First-principles data

With r2SCAN meta-GGA, we obtain for orthorhombic Sn2ZrTiO6 (Amm2, #38) (+1.5% biaxial strain in the (001) plane) a calculated band gap Eg of 2.28 eV.
With WC, we obtain for monoclinic Ga5P4As (Cm, #8) a harmonic mean of the directional hole effective masses of 0.208 m_0.
Calculations on hexagonal Ta2NbN3 (P-62m, #189) (+3% uniaxial strain along [0001]) with DFT (PBE) yield a calculated band gap Eg of 0.00 eV.
Calculations on hexagonal ScMn6P4 (P-6m2, #187) with DFT (PBE) yield a formation energy per atom of -0.73 eV/atom.
Calculations on δ-ZrH2 (Fm-3m, #225) with r2SCAN meta-GGA yield an atomic volume of 9.2 Å³/atom. Measurements on ZrH2 (I4/mmm) find a volume of 9.25 Å³/atom (diffraction).
Calculations on monoclinic K2GeO3 (C2/c, #15) with HSEsol yield a calculated band gap Eg of 4.10 eV.
With DFT (PBE), we obtain for ScTaS2 (P-3m1) (+3% biaxial strain in the (11-20) plane) a strain along the (11-20) plane normal of -2.405 %.
With PET-OMat-S (machine-learned potential), we obtain for trigonal Re4S2Se3Te3 (P3m1, #156) (remark: doubtful: it includes the strain energy of another functional's geometry) a formation energy per atom of -0.02 eV/atom.
Calculations on VNbO4 (Cmmm) (+1.2% uniaxial strain along [100]) with DFT (PBEsol) yield a DOS within ~0.2 eV of EF of 0.537 states/eV per atom, a spin polarization around the Fermi energy of 81.25 %, a largest on-site spin moment of 1.463 μB, a strain energy Es of 2.027 meV/atom and a stress along the uniaxial loading direction (positive for tension) of 5.440 GPa.
Calculations on cubic Li2CdPb (Fm-3m, #225) with PET-OMat-S (machine-learned potential) yield a formation energy per atom of -0.27 eV/atom.
Calculations on Mn3O4 (Fd-3m) with CHGNet 0.3.0 (machine-learned potential) yield an atomic volume of 11.8 Å³/atom. In experiments on Mn3O4 (I41/amd), the volume is 11.16 Å³/atom (diffraction).
Calculations on tetragonal Ho2Fe3Sb4 (I4/mmm, #139) with DFT (PBE) yield a formation energy per atom of -0.31 eV/atom.
Calculations on a sheet of Sc2In2SeTe5 with GLLB-SC yield a calculated band gap Eg of 0.61 eV.
With PET-MAD-S 1.6 (machine-learned potential), we obtain for rhombohedral Hg5S3Se2 (R3m, #160) a lowest zone-center optical phonon frequency (negative if imaginary) of 17.13 cm⁻¹.
Calculations on monoclinic Al3In2As3Sb2 (Cm, #8) with HSE06@PBE yield a calculated band gap Eg of 1.29 eV.
With PET-OMAD-S (machine-learned potential), we obtain for cubic GaN an atomic volume of 11.4 Å³/atom. Experimentally, GaN (P63mc) has a volume of 11.52 Å³/atom (diffraction).
With DFT (PBEsol), we obtain for hexagonal Na6GeS (P-6m2, #187) (at 2 GPa) an atomic volume of 23.2 Å³/atom.
With DFT-LDA, we obtain for trigonal GaAl2PAs2 (P3m1, #156) a calculated smallest valence-to-conduction band gap at the same k-point of 1.200 eV.
Calculations on trigonal CdZn3O4 (P3m1, #156) with DFT (PBEsol) yield a formation energy per atom of -1.34 eV/atom.
With r2SCAN meta-GGA, we obtain for tetragonal TiVO4 (I-4m2, #119) a total magnetic moment per atom of 0.17 μB/atom.
Calculations on rhombohedral EuPbS2 (R-3m, #166) with DFT (PBE) yield a unit cell dimension a of 4.213 Å, a lattice parameter c of 20.67 Å, a ρ_calc of 6.636 g cm⁻³, a nearest-neighbor distance averaged over all atoms of 2.957 Å, a d_min(Eu–first shell) of 2.932 Å and a distance from europium to the furthest atom in its first coordination sphere of 2.932 Å.
With SevenNet-0 (machine-learned potential), we obtain for trigonal MgMn5S3Se3 (P3m1, #156) a C44 of 14.27 GPa.
Calculations on BaCaZr2O6 (P4/mmm) with DFT (PBE) yield an atomic volume of 14.6 Å³/atom.
Calculations on cubic LaZn (Pm-3m, #221) (on the lattice of YZn) with PET-OMat-S (machine-learned potential) yield a Hill-averaged shear modulus GH of 21.66 GPa, a VRH-averaged elastic modulus E of 59.64 GPa, a C11 of 87.27 GPa, a C12 of 77.06 GPa, a C44 of 50.34 GPa and a Poisson's ratio (Voigt–Reuss–Hill average) of 0.377.
Calculations on orthorhombic Zr3HfO8 (Amm2, #38) with SCAN (remark: doubtful: it includes the strain energy of another functional's geometry) yield a formation energy per atom of -3.84 eV/atom.
Calculations on hexagonal CdTe with r²SCAN+D3(BJ) yield a bulk modulus of 42 GPa. In the lab, CdTe (zincblende, F-43m) shows a bulk modulus of 42 GPa (powder, high-pressure XRD).
With DFT (PBE), we obtain for tetragonal Ga2AlAs3 (I-4m2, #119) (+1% biaxial strain in the (001) plane) a calculated smallest valence-to-conduction band gap at the same k-point of 0.497 eV.
With WC, we obtain for orthorhombic TiW (Cmmm, #65) (-3% biaxial strain in the (001) plane) a DOS within ~0.2 eV of EF of 1.415 states/eV per atom and a mean magnitude of the group velocity on the Fermi surface of 4.047 10⁵ m/s.
With GLLB-SC, we obtain for MgGeO3 (C2/m) (+3% biaxial strain in the (001) plane) a calculated band gap Eg of 5.10 eV. Experiment gives unstrained MgGeO3 (Pbca) an optical gap of 5.68 eV (polycrystal, 295 K, diffuse reflectance).
With DFT (PBEsol), we obtain for Y6ScGaN8 (P2/m) a ⟨d⟩ from the Ga site to its 6 NNs of 2.303 Å.
Calculations on tetragonal Pb3ZrHf2O9 (P4/mmm, #123) (at 5 GPa) with DFT-LDA yield an atomic volume of 13.3 Å³/atom.
Calculations on trigonal Au4InAgSn6 (P3m1, #156) with PET-OMat-S (machine-learned potential) yield a lowest zone-center optical phonon frequency (negative if imaginary) of 21.88 cm⁻¹.